Computed values

| compound | symmetry | case | measured | method | remark | result |
|---|---|---|---|---|---|---|
| PbSiS3 | R3c | Bi substituting for Si, 25% Bi | - | PBE | - | calculated largest E_g near the Fermi energy 1.678 eV; calculated highest occupied to lowest unoccupied eigenvalue gap 0.000 eV |
| In4AlP5 | I-4 | - | Al0.2In0.8P (P63mc): band gap = 1.8 eV (nanostructure, 300 K, broad cathodoluminescence peak assigned to the shell) | WC | - | calculated largest E_g near the Fermi energy 1.222 eV; calculated highest occupied to lowest unoccupied eigenvalue gap 1.222 eV |
| Ga₅Al₃As₈ | P3m1, #156 | neutral Ga vacancy (V_Ga) (site 3 of 5), periodic cell with 48 atoms | - | r²SCAN | doubtful: the moment doesn't fit the electron count, so bands are partly filled on this k-mesh | calculated largest E_g near the Fermi energy 0.262 eV; calculated highest occupied to lowest unoccupied eigenvalue gap 0.000 eV |
| WMo₃Te₈ | P6̄m2, #187 | Sb incorporated on the Te sublattice (Sb_Te) (site 4 of 4), Sb doping level: 12.5% | - | rVV10 | - | calculated largest E_g near the Fermi energy 0.243 eV; calculated highest occupied to lowest unoccupied eigenvalue gap 0.000 eV |
| aluminum phosphide | I4̄m2, #119 | As incorporated on the P sublattice (As_P), -0.8% biaxial strain in the (001) plane, 1/27 doping | undoped AlP (zincblende, F-43m): band gap = 2.52 eV (300 K, indirect) | PBE0 | - | calculated largest E_g near the Fermi energy 3.076 eV; calculated highest occupied to lowest unoccupied eigenvalue gap 3.076 eV |
| AgScS2 | R3m | - | - | MS2 | - | calculated largest E_g near the Fermi energy 1.605 eV; calculated highest occupied to lowest unoccupied eigenvalue gap 1.605 eV |
| Tl3AsSe3 | R3m | neutral As-on-Tl antisite, 28-atom cell | undoped Tl3AsSe3 (R3m): band gap = 1.3 eV | PBE0 | doubtful | calculated largest E_g near the Fermi energy 1.333 eV |
| zinc rhodium oxide | Fd3̄m, #227 | neutral Rh vacancy (V_Rh), periodic cell with 56 atoms | undoped ZnRh2O4 (spinel, Fd-3m): band gap = 2.2 eV (approximate) | HSE06 | - | calculated largest E_g near the Fermi energy 1.439 eV; calculated highest occupied to lowest unoccupied eigenvalue gap 0.678 eV; total magnetic moment per cell 1 μ_B; largest atomic spin magnetic moment 0.110 μ_B |
| Sc₂InN₃ | Immm, #71 | Al incorporated on the Sc sublattice (Al_Sc), 1/10 substitution | - | LDA | - | calculated largest E_g near the Fermi energy 1.159 eV; calculated highest occupied to lowest unoccupied eigenvalue gap 1.159 eV |
| Ga₂Al₃P₄As | Cm, #8 | - | - | PBE | - | calculated largest E_g near the Fermi energy 1.244 eV; calculated highest occupied to lowest unoccupied eigenvalue gap 1.244 eV |
| HfSnS₄ | P3̄m1, #164 | - | - | LDA | - | calculated largest E_g near the Fermi energy 0.859 eV; calculated highest occupied to lowest unoccupied eigenvalue gap 0.859 eV |
| SrCaTi₂O₆ | I4̄2m, #121 | - | - | HSEsol | - | calculated largest E_g near the Fermi energy 3.684 eV; calculated highest occupied to lowest unoccupied eigenvalue gap 3.684 eV |
| BaSrZrTiO₆ | F4̄3m, #216 | neutral Zr-on-Ba antisite defect (Zr_Ba), periodic cell with 40 atoms | - | r²SCAN+D3(BJ)-ATM | - | calculated largest E_g near the Fermi energy 2.811 eV; calculated highest occupied to lowest unoccupied eigenvalue gap 0.000 eV |
| Zn₄S₂SeTe | Pm, #6 | neutral S-on-Se antisite defect (S_Se), periodic cell with 32 atoms | - | PBE | - | calculated largest E_g near the Fermi energy 0.804 eV; calculated highest occupied to lowest unoccupied eigenvalue gap 0.804 eV |
| Sn₂GeSi₃N₈ | Pm, #6 | - | - | AM05 | - | calculated largest E_g near the Fermi energy 1.851 eV; calculated highest occupied to lowest unoccupied eigenvalue gap 1.851 eV |
| Zn₂SSe | P4̄m2, #115 | neutral Zn-on-S antisite defect (Zn_S), periodic cell with 32 atoms | - | PBE+D3(BJ) | - | calculated largest E_g near the Fermi energy 1.193 eV; calculated highest occupied to lowest unoccupied eigenvalue gap 0.074 eV |
| SnGeO₄ | P2₁/c, #14 | - | - | LDA | - | calculated largest E_g near the Fermi energy 0.664 eV; calculated highest occupied to lowest unoccupied eigenvalue gap 0.664 eV |
| Ba2SrZr2SnO9 | Cmmm | N substituting for O (site 2 of 4), 1 in 18 | - | HSE06+D3(BJ)-ATM | - | calculated largest E_g near the Fermi energy 2.371 eV; calculated highest occupied to lowest unoccupied eigenvalue gap 2.284 eV; total magnetic moment per cell 1 μ_B; largest atomic spin magnetic moment 0.657 μ_B |
| Mg₄SSe₃ | Pm, #6 | As incorporated on the S sublattice (As_S), 1/4 substitution | - | vdW-DF-C09 | - | calculated largest E_g near the Fermi energy 2.048 eV; calculated highest occupied to lowest unoccupied eigenvalue gap 0.410 eV |
| lithium tetrabromoaluminate | Cmmm, #65 | - | - | revPBE | - | calculated largest E_g near the Fermi energy 2.647 eV; calculated highest occupied to lowest unoccupied eigenvalue gap 2.647 eV |
| CaSbAsO₆ | P312, #149 | neutral Cu interstitial (Cuᵢ), periodic cell with 27 atoms | - | PBE | - | calculated largest E_g near the Fermi energy 0.653 eV; calculated highest occupied to lowest unoccupied eigenvalue gap 0.000 eV |
| MgZnSSe | P3m1 | - | - | HSE06 | - | calculated largest E_g near the Fermi energy 2.747 eV; calculated highest occupied to lowest unoccupied eigenvalue gap 2.747 eV |
| stishovite (SiO2) | P42/mnm | Bi substituting for Si, 1 in 8 | undoped SiO2 (P42/mnm): optical gap = 8.75 eV (single crystal, 290 K, optical absorption threshold) | B3LYP | - | calculated largest E_g near the Fermi energy 3.114 eV; calculated highest occupied to lowest unoccupied eigenvalue gap 0.000 eV |
| tetragonal BTO | P4mm, #99 | - | band gap = 3.3 eV (perovskite, approximate) | PBEsol | - | calculated largest E_g near the Fermi energy 1.823 eV; calculated highest occupied to lowest unoccupied eigenvalue gap 1.823 eV |